Simulation summary

TiTaMoAl [P4mm] by GGA-PBEsol → elastic stiffness coefficient c33 235.1 GPa, elastic stiffness coefficient c44 85.24 GPa, ħω_p (directional average) 3.154 eV, free-carrier plasma energy in the ab plane 3.107 eV, Drude ħω_p (c-axis component) 3.245 eV, direction-averaged resistivity scaling figure of merit (ρ_0λ) 20.76 10⁻¹⁶ Ω m²
MoSi2C3 [P3m1] by GGA-PBEsol → elastic stiffness coefficient c33 474.5 GPa, elastic stiffness coefficient c44 96.13 GPa, ħω_p (directional average) 2.527 eV, free-carrier plasma energy in the ab plane 2.942 eV, Drude ħω_p (c-axis component) 1.360 eV, direction-averaged resistivity scaling figure of merit (ρ_0λ) 27.97 10⁻¹⁶ Ω m²
CaAlSiH [P3m1], (0001) biaxial strain, ε = -2% by GGA-PBEsol → elastic stiffness coefficient c33 63.64 GPa, elastic stiffness coefficient c44 43.32 GPa, E_strain 7.948 meV per atom, mean in-plane normal stress in the tension-positive convention -3.885 GPa, Poisson's ratio (Voigt–Reuss–Hill average) 0.225, polycrystalline longitudinal elastic wave velocity v_l 7.072 km s⁻¹
cooperite (PtS), external pressure of 6 GPa by GGA-PBEsol → elastic stiffness coefficient c33 375.8 GPa, elastic stiffness coefficient c44 23.64 GPa, Poisson's ratio (Voigt–Reuss–Hill average) 0.420, polycrystalline longitudinal elastic wave velocity v_l 4.478 km s⁻¹, aggregate shear-wave velocity V_S 1.658 km s⁻¹, θ_D^el 215.6 K
CoCuAl3 [P3m1] by GGA-PBEsol → elastic stiffness coefficient c33 294.2 GPa, elastic stiffness coefficient c44 86.80 GPa, Poisson's ratio (Voigt–Reuss–Hill average) 0.226, polycrystalline longitudinal elastic wave velocity v_l 7.191 km s⁻¹, aggregate shear-wave velocity V_S 4.277 km s⁻¹, θ_D^el 587.3 K
omega-phase Ti by GGA-PBEsol → elastic stiffness coefficient c33 261.0 GPa, elastic stiffness coefficient c44 56.23 GPa, Poisson's ratio (Voigt–Reuss–Hill average) 0.272, polycrystalline longitudinal elastic wave velocity v_l 6.508 km s⁻¹, aggregate shear-wave velocity V_S 3.643 km s⁻¹, θ_D^el 475.2 K [experiment: C33 228.4 GPa (300 K, measured polycrystal stiffness), C44 70.5 GPa (300 K, measured polycrystal stiffness); Ti (P63/mmc): Poisson's ratio 0.318 (polycrystal, 293 K, resonant ultrasound spectroscopy), longitudinal speed of sound 6070 m/s (298 K), transverse speed of sound 3125 m/s (298 K), Debye temperature 420 K (low-temperature value)]
wurtzite BP, external pressure of 16 GPa by GGA-PBEsol → elastic stiffness coefficient c33 570.3 GPa, elastic stiffness coefficient c44 141.5 GPa, Poisson's ratio (Voigt–Reuss–Hill average) 0.187, polycrystalline longitudinal elastic wave velocity v_l 11.98 km s⁻¹, aggregate shear-wave velocity V_S 7.436 km s⁻¹, θ_D^el 1109 K [experiment: BP (F-43m) at ambient pressure: Poisson's ratio 0.19, Debye temperature 985 K]
KLiS [P4/nmm] by GGA-PBEsol → elastic stiffness coefficient c33 45.95 GPa, elastic stiffness coefficient c44 16.24 GPa, Poisson's ratio (Voigt–Reuss–Hill average) 0.240, polycrystalline longitudinal elastic wave velocity v_l 5.221 km s⁻¹, aggregate shear-wave velocity V_S 3.052 km s⁻¹, θ_D^el 365.1 K
Cr2B [I4/mcm] by GGA-PBEsol → elastic stiffness coefficient c33 528.0 GPa, elastic stiffness coefficient c44 221.9 GPa, Poisson's ratio (Voigt–Reuss–Hill average) 0.238, polycrystalline longitudinal elastic wave velocity v_l 9.139 km s⁻¹, aggregate shear-wave velocity V_S 5.356 km s⁻¹, θ_D^el 846.3 K [experiment: Cr2B (Cr2B intermetallic, Fddd): Debye temperature 804 K (calorimetric, heat capacity)]
delafossite CuAlO2 [R-3m] by GGA-PBEsol → elastic stiffness coefficient c33 581.0 GPa, elastic stiffness coefficient c44 37.95 GPa, Poisson's ratio (Voigt–Reuss–Hill average) 0.304, polycrystalline longitudinal elastic wave velocity v_l 7.545 km s⁻¹, aggregate shear-wave velocity V_S 4.004 km s⁻¹, θ_D^el 619.9 K
SrGaSiH [P3m1], (0001) biaxial strain, ε = +2.4% by GGA-PBEsol → elastic stiffness coefficient c33 58.76 GPa, elastic stiffness coefficient c44 42.98 GPa, E_strain 10.41 meV per atom, mean in-plane normal stress in the tension-positive convention 3.785 GPa, Poisson's ratio (Voigt–Reuss–Hill average) 0.154, polycrystalline longitudinal elastic wave velocity v_l 4.968 km s⁻¹
chernovite (YAsO4) by GGA-PBEsol → elastic stiffness coefficient c33 317.6 GPa, elastic stiffness coefficient c44 61.45 GPa, Poisson's ratio (Voigt–Reuss–Hill average) 0.318, polycrystalline longitudinal elastic wave velocity v_l 6.626 km s⁻¹, aggregate shear-wave velocity V_S 3.421 km s⁻¹, θ_D^el 482.9 K
CdZnSe2 [R3m] by GGA-PBEsol → elastic stiffness coefficient c33 102.6 GPa, elastic stiffness coefficient c44 17.59 GPa, Poisson's ratio (Voigt–Reuss–Hill average) 0.341, polycrystalline longitudinal elastic wave velocity v_l 3.900 km s⁻¹, aggregate shear-wave velocity V_S 1.914 km s⁻¹, θ_D^el 218.2 K
ScAlN2 [P3m1] by GGA-PBEsol → elastic stiffness coefficient c33 177.6 GPa, elastic stiffness coefficient c44 72.32 GPa, Poisson's ratio (Voigt–Reuss–Hill average) 0.330, polycrystalline longitudinal elastic wave velocity v_l 8.540 km s⁻¹, aggregate shear-wave velocity V_S 4.299 km s⁻¹, θ_D^el 622.3 K
ZrTi2TaN4 [P4mm] by r²SCAN → elastic stiffness coefficient c33 563.3 GPa, elastic stiffness coefficient c44 133.1 GPa, Poisson's ratio (Voigt–Reuss–Hill average) 0.257, polycrystalline longitudinal elastic wave velocity v_l 7.807 km s⁻¹, aggregate shear-wave velocity V_S 4.468 km s⁻¹, θ_D^el 675.0 K
Hf2NbCN2 [P3m1] by GGA-PBEsol → elastic stiffness coefficient c33 475.3 GPa, elastic stiffness coefficient c44 216.8 GPa, ħω_p (directional average) 6.660 eV, free-carrier plasma energy in the ab plane 7.001 eV, Drude ħω_p (c-axis component) 5.919 eV, direction-averaged resistivity scaling figure of merit (ρ_0λ) 9.088 10⁻¹⁶ Ω m²